DFT results

LAK predicts that Bi2AlS4Cl (#12) (remark: doubtful) has a CBM effective mass of 0.46 m₀.
r2SCAN+SOC gives WMo5N3 (tungsten molybdenum nitride) (#156) ((0001) plane strained biaxially by +1%) a volume per atom of 12.1 A^3/atom.
optB88-vdW predicts that HfGe2Si3N8 (#9) has a calculated band gap Eg of 3.05 eV.
PBEsol predicts that Lu5N3O3 (Pmm2) (remark: doubtful) has a directionally averaged hole effective mass (harmonic mean) of 1.430 m₀.
PET-OMat-S (machine-learned potential) predicts that Pd2NiSn4 (R-3m) (+4.5% uniaxial strain along [1-100], other dimensions held) has an E(ε) − E(0) of 13.83 meV per atom and a uniaxial tensile stress (negative in compression) of 4.510 GPa.
MACE-MPA-0 (machine-learned potential) gives VMnIr2 intermetallic (#123) a bulk elastic modulus of 238 GPa.
HSE06 gives In3Ga2As5 (P4/mmm) (on the lattice of In3Ga2Sb5) a calculated band gap Eg of 0.00 eV.
r2SCAN predicts that ZrHf2S (zirconium hafnium sulfide) (#63) has a bulk elastic modulus of 131 GPa.
HSE06 predicts that K2PdSe2 (Cmc21) has a calculated band gap Eg of 2.05 eV.
r2SCAN predicts that Ga4SbAs3 (#186) has a volume per atom of 24.2 A^3/atom.
mBEEF predicts that YGaB2O6 (R-3) has a calculated Eg (direct) of 6.061 eV.
HSE06 gives double perovskite Cs2ScAgBr6 a CBM effective mass of 0.51 m₀.
vdW-DF-cx gives WAlO4 (tungsten aluminum oxide) (#65) (-1.5% axial strain in the [010] direction) a calculated band gap Eg of 0.00 eV.
rSCAN predicts that Pb3ZrTi2O9 (P4/mmm) (at 1.5 GPa) has a CBM effective mass of 0.78 m₀.
HSE06 gives Cd2InTaO6 (cadmium indium tantalum oxide) (#146) (lattice parameters set to Mn2InTaO6 values) a calculated band gap Eg of 4.11 eV.
r2SCAN predicts that Y6P2SbAs3 (Cm) has an E_f of -1.76 eV atom⁻¹.
r2SCAN predicts that TiNi3Si2 (titanium nickel silicide) (#187) has a magnetization M of 0.11 μ_B/atom.
rVV10 predicts that C10H16O5 (P1) (at 0.5 GPa) has a ΔV/V of -3.116 %.
r2SCAN gives Nb3CN2 (#71) a volume per atom of 11.0 A^3/atom.
LDA predicts that Ba3Al2Ge2 (barium aluminum germanide) (#71) has a volume per atom of 29.7 A^3/atom.
WC predicts that Al (#223) has a volume per atom of 16.8 A^3/atom. Measurements on Al (Fm-3m) find a volume of 16.60 Å³/atom (diffraction).
DD-r2SCANH predicts that ZnSiO3 (#72) (-2% axial strain in the [001] direction) has a calculated band gap Eg of 7.85 eV.
LDA predicts that Mg3SnGe5P6 (#8) (remark: doubtful: it includes the strain energy of another functional's geometry) has an E_f of -0.20 eV atom⁻¹.
MACE-MPA-0 (machine-learned potential) predicts that Au2GaSn2 intermetallic (#36) (-2.4% axial strain in the [010] direction) has a volume per atom of 25.1 A^3/atom.